First-principles data

Compound & Symmetry & Theory & Atomic volume [Å^3/atom] & expt. \\
\hline
YAuSi & P-6m2 & r²SCAN & 20.8 & YAuSi (P63mc): volume 20.03 Å³/atom (diffraction) \\
Ca3EuN2H2 & R3m & r²SCAN & 16.4 & - \\
usovite-type Ba2CaCuCr2F14 & - & r2SCAN+U & 13.5 & volume 13.40 Å³/atom (diffraction) \\
NaTaCl6 & P-31c & r2SCAN+rVV10 & 25.5 & NaTaCl6 (P21/c): volume 26.33 Å³/atom (diffraction) \\
tetragonal samarium rhodium silicide SmRh2Si2 & I4/mmm & GGA-PBE & 16.9 & - \\
trigonal barium strontium antimonide BaSr2Sb2 & P-3m1 & r²SCAN & 43.0 & - \\
rhombohedral potassium thallium aluminum oxide KTlAl2O4 & R3 & r²SCAN & 14.7 & - \\
tetragonal potassium copper cadmium selenide K2Cu3CdSe4 & P42/mcm & r²SCAN & 23.0 & - \\
tetragonal Fe2CoGa intermetallic & P4/mmm & r²SCAN & 12.2 & Fe2CoGa (Fm-3m): volume 11.99 Å³/atom (diffraction) \\
Li2VCl4 & Imma & r2SCAN+U & 20.1 & - \\
cubic CsPb6 intermetallic & Fm-3 & r²SCAN & 50.9 & - \\
tetragonal cesium nitride CsN5 & I4cm & HSE & 18.7 & - \\
tetragonal LaRuSiH & P4/nmm & r²SCAN & 17.1 & - \\
cubic copper cadmium oxide Cu2CdO4 & Fd-3m & r2SCAN+rVV10 & 11.1 & - \\
orthorhombic tantalum vanadium oxide TaVO4 & Cmmm & GGA-PBE & 11.3 & - \\
Cu3Cl4 & P-43m & r²SCAN & 20.9 & - \\